Calculated properties

We ran optB88-vdW on WMo3Se5Te3 [No. 156] (remark: doubtful: it includes the strain energy of another functional's geometry) and found that its E_form is -0.44 eV per atom.

When FeGa2Te4 [P-42m] is calculated with PBE, the atomic volume is 31.1 Å^3/atom.

We ran PBE on In3As2Sb [No. 119] and found that its E_form is -0.19 eV per atom.

Experiment gives unstrained Si3N4 (Fd-3m) a band gap of 4.85 eV (powder, soft X-ray emission and absorption). When willemite-II trisilicon tetranitride ((001) in-plane biaxial strain of -2%) is calculated with PBE0@PBE, the calculated E_g^dir is 6.439 eV.

When MgSc2ZrO6 [No. 14] is calculated with PBE (remark: doubtful: it includes the strain energy of another functional's geometry), the E_form is -3.21 eV per atom.

When a sheet of GeTe2 is calculated with PBEsol, the E_vac − E_F is 4.22 eV.

We ran PBEsol on a free-standing 2D crystal of antimony(III) sulfide (isotropic in-plane strain of +1.5%) and found that its directionally averaged hole effective mass (harmonic mean) is 2.470 mₑ, its elastic strain energy is 1.953 meV/atom and its mean normal membrane stress (tension positive) is 0.515 N/m.

When Cd4SSe3 [Cm] is calculated with AM05, the calculated E_g^dir is 0.690 eV.

When Ga4Br7 [No. 166] is calculated with PET-OMAD-S (machine-learned potential), the E_form is -0.75 eV per atom.

We ran AM05 on Mg3SeTe2 [No. 164] and found that its E_form is -0.95 eV per atom.

We ran r²SCAN on Ca6RhCr3O12 [R-3] and found that its maximum atom-resolved spin moment is 2.820 Bohr magnetons.

We ran optB88-vdW on HfTiS4 [No. 164] and found that its atomic volume is 20.8 Å^3/atom.

We ran GFN1-xTB (tight binding) on In2PAs [R3m] (+3% biaxial strain in the (0001) plane, other dimensions held) and found that its elastic strain energy is 19.45 meV/atom and its ⟨σ_∥⟩ (tension positive) is 3.560 GPa.

When GeSi5N8 [No. 6] (uniaxial [100] strain of +2%) is calculated with GFN1-xTB (tight binding), the atomic volume is 11.7 Å^3/atom.

Experimentally, TlNiF3 (6H, P63/mmc) has a saturation moment per atom of 0.084 μB (77 K). When cubic perovskite TlNiF3 is calculated with r²SCAN, the magnetic moment is 0.00 Bohr magnetons per atom.

When TaSi3C4 [No. 156] is calculated with PBE, the mass per unit volume is 5.675 g/cc, the average distance from each atom to its closest neighbor is 1.929 Å, the a-axis length is 3.151 Å, the cell length c is 10.66 Å and the average distance from the Ta site to its 4 nearest neighbors is 2.079 Å.

We ran PET-OMAD-S (machine-learned potential) on AlGa5N6 [No. 8] and found that its θ_D from elastic constants is 631.6 K.

We ran PBE on CoCu3 [No. 225] and found that its density of electronic states g(E) within roughly 0.2 eV on either side of the Fermi level is 1.415 states/eV per atom, its mean Fermi speed is 1.900 10⁵ m/s, its spin polarization near E_F is -75.43 % and its maximum atom-resolved spin moment is 1.537 Bohr magnetons.

We ran PBEsol on LaMnSi [P4/nmm] (spins alternating (110) planes) and found that its calculated band-gap energy is 0.00 eV.

In the lab, unstrained CrPO4 (β, CrVO4 type, Cmcm) shows an ordered moment of 2.5 μB (for Cr, neutron diffraction). When β-chromic phosphate ((001) in-plane biaxial strain of -1.5%) is calculated with rSCAN (remark: not the ground state), the maximum atom-resolved spin moment is 2.858 Bohr magnetons.

When Cu2InAlO4 [P-6m2] is calculated with PET-OMat-S (machine-learned potential), the atomic volume is 12.2 Å^3/atom.

We ran LAK on TiTaAlC [No. 187] (under 8 GPa pressure) and found that its calculated band-gap energy is 0.00 eV.

When CuAu-ordered Ga2PAs [P-4m2] is calculated with PET-OMAD-S (machine-learned potential), the atomic volume is 21.4 Å^3/atom.

We ran PBEsol on LuIr2Si2 [No. 139] (using the LaIr2Si2 cell parameters) and found that its average distance from each atom to its closest neighbor is 2.576 Å and its average distance from the Lu site to its 16 nearest neighbors is 3.223 Å.